DFT results

compound	space group	case	theory	remark	result	expt.
CdMnO2	R-3m	-1.2% biaxial strain in the (0001) plane	r²SCAN	doubtful	electronic density of states near the Fermi level (within about 0.2 eV) 0.079 states/eV per atom; spin polarization ratio near the Fermi energy 87.16 %	-
rock-salt LaSe	Fm-3m	-	SevenNet-l3i5 (machine-learned potential)	-	cell volume per atom 28.4 Å³/atom	volume = 27.60 Å³/atom (diffraction)
SrRuO3	I4/mcm	-	GGA-PBEsol	-	electronic density of states near the Fermi level (within about 0.2 eV) 0.506 states/eV per atom; spin polarization ratio near the Fermi energy -22.87 %; largest atomic spin magnetic moment 0.935 Bohr magnetons	SrRuO3 (Pnma): ordered moment = 1.4 μB (for Ru, neutron powder diffraction)
SrBiO2I	Cmcm	-	r2SCAN+D4	-	lowest zone-center optical phonon frequency (negative if imaginary) 57.52 1/cm; direction-averaged optical dielectric constant 4.512; static refractive index n(0) averaged over directions 2.124	-
zinc-blende AlP	-	+1.2% equibiaxial strain in (110)	GFN1-xTB (tight binding)	without LO-TO splitting	highest phonon wavenumber at q = 0 (without LO–TO splitting) 362 1/cm	unstrained AlP (zincblende, F-43m): zone-centre TO phonon = 439.4 cm⁻¹ (single crystal)
NbMoS4	-	two-dimensional structure, uniaxial strain εyy = +0.75%, y in-plane and ⊥ shortest lattice vector	r²SCAN	-	electronic density of states near the Fermi level (within about 0.2 eV) 0.432 states/eV per atom	-
A15 Nb3Al	-	-	GGA-PBEsol	-	cell volume per atom 17.0 Å³/atom	-
orthorhombic Ge3Si3N8	Imm2	-	GGA-PBEsol	-	longest Ge bond length in the first coordination shell 2.001 Å	-
In2TiMoO6	P4/mmm	-	MACE-MPA-0 (machine-learned potential)	-	lowest zone-center optical phonon frequency (negative if imaginary) -203.5 1/cm	-
monoclinic Co3Pd	C2/m	without spin polarization	LDA (VWN)	doubtful: it includes the strain energy of another functional's geometry	energy relative to the ferromagnetically initialized state 174.1 meV per Co atom	-
rhombohedral MgZnO2	R-3m	+1.5% axial strain in the [11-20] direction	DFT-LDA	-	strain energy Es 1.658 meV per atom; uniaxial stress σ (positive in tension) 3.811 GPa	-
trigonal Pb3P2As4I4	P3m1	at the lattice parameters of Ba3P2As4I4	AM05	doubtful: it relaxed to a cell whose proportions differ from the given one's by over 8%	electronic density of states near the Fermi level (within about 0.4 eV) 0.569 states/eV per atom	-
rhombohedral TiVSi	R3m	pressure: 6 GPa	PET-OMat-S (machine-learned potential)	-	cell volume per atom 15.1 Å³/atom	-
trigonal HfTiNb2C2N2	P3m1	-	r²SCAN	-	cell volume per atom 10.9 Å³/atom	-
orthorhombic TlCdVF7	Cmcm	-	r²SCAN	-	largest atomic spin magnetic moment 1.000 Bohr magnetons	-
smithsonite (ZnCO3)	R-3c	-3.6% uniaxial strain along [0001]	GGA-PBEsol	without LO-TO splitting	highest phonon wavenumber at q = 0 (without LO–TO splitting) 1412 1/cm	unstrained ZnCO3 (R-3c): highest zone-centre phonon = 1408 cm⁻¹ (powder, Raman)